GGA-PBE predicts that ordered Ta1.5Nb1.5S2O2 in Pm has a mass per unit volume of 7.125 g/cm^3, a mean nearest-neighbor separation of 2.245 Å, a cell parameter a of 8.925 Å, a cell length b of 3.158 Å, a unit-cell parameter c of 9.106 Å and a ∠(a, c) of the conventional cell of 113.0 deg.

GGA-PBE predicts that LiNbO3-type lithium metatantalate has a mass per unit volume of 7.276 g/cm^3, a mean nearest-neighbor separation of 1.947 Å, a cell parameter a of 5.181 Å, a unit-cell parameter c of 13.89 Å and a mean Ta–neighbor distance (3 nearest neighbors) of 1.919 Å. As measured, it has a density of 7.45 g/cm³ (trigonal, single crystal, 298 K) and a = 5.153, c = 13.767 Å (powder XRD).

GGA-PBE gives MgBe3O4 in Cm a mass per unit volume of 2.893 g/cm^3, a mean nearest-neighbor separation of 1.685 Å, a cell parameter a of 10.43 Å, a cell length b of 2.855 Å, a unit-cell parameter c of 5.007 Å and a ∠(a, c) of the conventional cell of 117.4 deg.

GGA-PBE gives germanium(IV) oxide in P6_422 a mass per unit volume of 3.441 g/cm^3, a mean nearest-neighbor separation of 1.750 Å, a cell parameter a of 5.426 Å, a unit-cell parameter c of 5.941 Å and a mean Ge–neighbor distance (4 nearest neighbors) of 1.750 Å. Measurements on GeO2 (amorphous) find a density of 3.629 g/cm³.

GGA-PBE predicts that In6SbAs2P3 in P31m has a mass per unit volume of 5.022 g/cm^3, a mean nearest-neighbor separation of 2.628 Å, a cell parameter a of 7.508 Å, a unit-cell parameter c of 7.135 Å, a mean As–neighbor distance (4 nearest neighbors) of 2.653 Å and a mean Sb–neighbor distance (4 nearest neighbors) of 2.817 Å.

GGA-PBEsol predicts that ordered KI0.5Br0.25Cl0.25 in I4/mmm has a mass per unit volume of 3.257 g/cm^3, a mean nearest-neighbor separation of 3.517 Å, a cell parameter a of 8.104 Å, a unit-cell parameter c of 8.161 Å, a mean Br–neighbor distance (8 nearest neighbors) of 3.517 Å and a mean I–neighbor distance (8 nearest neighbors) of 3.517 Å.

GGA-PBE gives SiGe2N4 in I-42d a mass per unit volume of 4.957 g/cm^3, a mean nearest-neighbor separation of 1.785 Å, a cell parameter a of 6.792 Å, a unit-cell parameter c of 6.663 Å, a mean Si–neighbor distance (4 nearest neighbors) of 1.753 Å and a mean Ge–neighbor distance (4 nearest neighbors) of 1.866 Å.

GGA-PBE gives CsTlAgTiF6 in F-43m (remark: doubtful) a mass per unit volume of 5.504 g/cm^3, a cell parameter a of 9.014 Å, a mean Tl–neighbor distance (12 nearest neighbors) of 3.199 Å and a mean Cs–neighbor distance (12 nearest neighbors) of 3.199 Å.